Calculated properties

crystal & space group & functional & remark & result & experiment \\
\hline
FeNi & Cmmm, orthorhombic & PBEsol & - & volume 10.8 Å³ per atom & FeNi (P4/mmm): volume 11.49 Å³/atom (diffraction) \\
NaLiRaSnSe4 & I-4 & r2SCAN & doubtful & CBM effective mass 0.60 mₑ & - \\